Simulation summary

Formula, Space group, System, Method, Remark, Result, measured
corundum-type In2O3, -, "Sn_In defect, 1/16 substitution", DFT-r2SCAN, -, theoretical largest gap near E_F 1.749 eV; theoretical E_LUMO − E_HOMO 0.000 eV, "undoped In2O3 (corundum (α), R-3c): optical gap 3.7 eV"
SnC, Pnnm, -, DFT-PBE, doubtful: it includes the strain energy of another functional's geometry, formation enthalpy 0.82 eV atom⁻¹, -
zincblende TiC, -, "(110) surface, 14.9 Å thick layer", LAK, -, CBM depth below vacuum 3.29 eV, -
In, -, "(110) surface slab, around 15 angstroms thick, outermost indium swapped out for aluminum", DFT-PBEsol, -, work function 4.27 eV, -
Ti2CGa MAX phase, P63/mmc, "Pb substituting for Ga, 12.5% Pb", DFT-PBE, -, N(E) within ~0.4 eV of E_F 0.370 states/eV per atom, -
Ca2NF, R-3m, "(11-20) surface, 7.1 Å film", DFT-PBE, -, CBM depth below vacuum 1.97 eV, -
PdSeS, #29, -, DFT-PBEsol, -, mean atomic volume 19.8 Å³ per atom, -
MoS2, -, "I substituting for S in a sheet, 4.17% I", DFT (LDA), -, theoretical largest gap near E_F 1.552 eV; theoretical E_LUMO − E_HOMO 0.000 eV, -
In3SbS4, #217, -, WC, -, directionally averaged hole effective mass (harmonic mean) 0.514 m_0, -
Nb2WMo2, #166, -, PET-MAD-S 1.6 (machine-learned potential), -, mean atomic volume 16.7 Å³ per atom, -
NbGe2, #180, "(0001) surface, 9.1 Å thick layer", DFT-r2SCAN, -, work function 4.28 eV, -
LiNiP, #129, "(100) surface, 9.3 Å thick layer", DFT-PBE, -, N(E) within ~0.2 eV of E_F 0.637 states/eV per atom, -
α-Ga2O3, #167, "As_O defect, As doping level: 8.33%", DFT (LDA), -, total spin moment per cell 0.986 Bohr magnetons; maximum site-projected spin moment 0.295 Bohr magnetons, -
Fe2PtPd, P4/mmm, -, EAM (force field), -, arithmetic mean of the Voigt and Reuss shear moduli 58.47 GPa; Hill-averaged Young's modulus 159.1 GPa; elastic stiffness c11 293.2 GPa; elastic stiffness c12 117.5 GPa; elastic stiffness c13 169.8 GPa; elastic stiffness c33 212.5 GPa, -
Si3As2P, -, freestanding sheet, WC, -, CBM depth below vacuum 3.85 eV, -
TaNbC2, P-6m2, -, DFT-PBEsol, -, bulk modulus B_0 299 GPa, -
TaW5Mo2, #6, "Bi_W defect (next to 2 Mo and 6 W), 1/20 substitution", DFT-PBEsol, -, N(E) within ~0.4 eV of E_F 0.484 states/eV per atom, -
In3Al2GaSe6, #8, -, PBE+D3(BJ), -, mean nearest-neighbour (NN) distance of gallium for a coordination number of 4 2.609 Å; mean nearest-neighbour (NN) distance of aluminum for a coordination number of 4 2.533 Å, -
cubic SrTiO3, -, -, DFT-PBEsol, -, theoretical largest gap near E_F 1.793 eV; theoretical E_LUMO − E_HOMO 1.793 eV, band gap 3.2 eV (cubic perovskite)
InSi2TaO8, #119, -, HSE06@PBE, -, theoretical largest gap near E_F 5.548 eV; theoretical E_LUMO − E_HOMO 5.548 eV, -
MgCu2 Laves phase, -, "V_Cu[0] defect, supercell of 24 atoms", DFT-PBEsol, -, N(E) within ~0.4 eV of E_F 0.371 states/eV per atom, -
Ta2TiVSe8, C2/m, -, PET-OMat-S (machine-learned potential), -, formation enthalpy -0.72 eV atom⁻¹, -
BN, #187, -, rev-vdW-DF2, -, mean atomic volume 8.9 Å³ per atom, BN (F-43m): volume 5.91 Å³/atom (diffraction)
cementite-type Pd3P, -, -, DFT-PBEsol, -, formation enthalpy -0.52 eV atom⁻¹, -
In2PSb, #156, -, RPBE+D3, -, mean atomic volume 31.0 Å³ per atom, -
BaSrTiO4, I4mm, "(100) surface, 3.9 Å film", DFT-PBEsol, -, surface energy 0.75 J/m², -
ZrTi3GaAl3, Pm, -, DFT-PBE, -, formation enthalpy -0.42 eV atom⁻¹, -
Si3C2Ge, #25, "Ga_Si defect (site 2 of 4), 1/12 substitution", AM05, -, N(E) within ~0.4 eV of E_F 0.110 states/eV per atom, -
ScCu2N2Cl, #187, "(11-20) surface, 6.3 Å thick layer", AM05, -, work function 4.45 eV, -
1H-CaAlSi, -, "(11-20) surface, 8.4 Å thick layer", PET-MAD-S 1.6 (machine-learned potential), -, surface energy 1.13 J/m², -
RuAl2, #139, "Fe_Ru defect, -0.5% biaxial strain in the (001) plane, 1/9 doping", DFT-PBEsol, -, lattice parameter a 3.111 Å; cell parameter along the c axis 8.429 Å; average distance from the dopant site to its 14 nearest neighbors 2.755 Å; change in cell volume per atom -0.392 %, -
pseudobrookite MgTi2O5, -, -, RPBE, -, theoretical E_gap 2.81 eV, band gap 3.6 eV (298 K)